First-principles data

Zr₂N (space group P4₂/mnm), +1.2% uniaxial deformation along [001] / SCAN / computed VBM–CBM gap: 0.00 eV
Sn₃Cu₈Ni (space group I-4m2) / DFT-r2SCAN / computed VBM–CBM gap: 0.00 eV
4H-GaSe / HSE06@PBE / computed VBM–CBM gap: 1.55 eV; vs experiment: GaSe (P63mc): band gap 3.0 eV (film, 2 layers, 77 K, scanning tunnelling spectroscopy)
Al₇P₃As₂Sb₂ (space group R3m), (0001) biaxial strain, ε_∥ = -4.5%, ε_⊥ = 0 / WC / computed VBM–CBM gap: 0.00 eV
Hf₂PbBaO₆ (space group P4/mmm), (001)-plane biaxial strain: -1.6% / HSE06@PBE / computed VBM–CBM gap: 4.64 eV
ordered Hf₀.₅Zr₀.₅S₂, nanosheet, +1.5% in-plane biaxial strain / LAK / computed VBM–CBM gap: 1.87 eV
Fe₂TiHfH₂ (space group Amm2) / DFT-PBE / computed VBM–CBM gap: 0.00 eV
SiO₂ (space group I-4) / HSE06@PBE / computed VBM–CBM gap: 7.44 eV; vs experiment: SiO2 (phase not stated): band gap 8.8 eV (approximate value)
NbLiO₃ (space group P2₁/c) / DFT-PBEsol / computed VBM–CBM gap: 3.39 eV; vs experiment: NbLiO3 (trigonal, R3c): band gap 4.0 eV
PdCoSi₂ (space group P2₁), -2.4% uniaxial deformation along [100] / DFT-PBEsol / computed VBM–CBM gap: 0.00 eV
Ge5Si9 (space group C2), +1.6% biaxial strain in the (001) plane, other dimensions held / HSE06@PBE / computed VBM–CBM gap: 1.00 eV
Cd3ZnTe4 (space group P-43m) / DFT-PBE / computed VBM–CBM gap: 0.67 eV
ordered Hg₀.₅Zn₀.₅S (space group P6₃mc) / rSCAN / computed VBM–CBM gap: 0.64 eV
HfWSi₂ (space group Pmc2₁) / DFT (LDA) / computed VBM–CBM gap: 0.00 eV
VPbCO (space group P3m1), +2.25% [1-100]/[0001] shear strain / DFT-PBE / computed VBM–CBM gap: 0.00 eV
MgO (space group Fm-3m) / GW (G₀W₀@PBEsol) / computed VBM–CBM gap: 7.23 eV; vs experiment: band gap 7.8 eV (magnesia)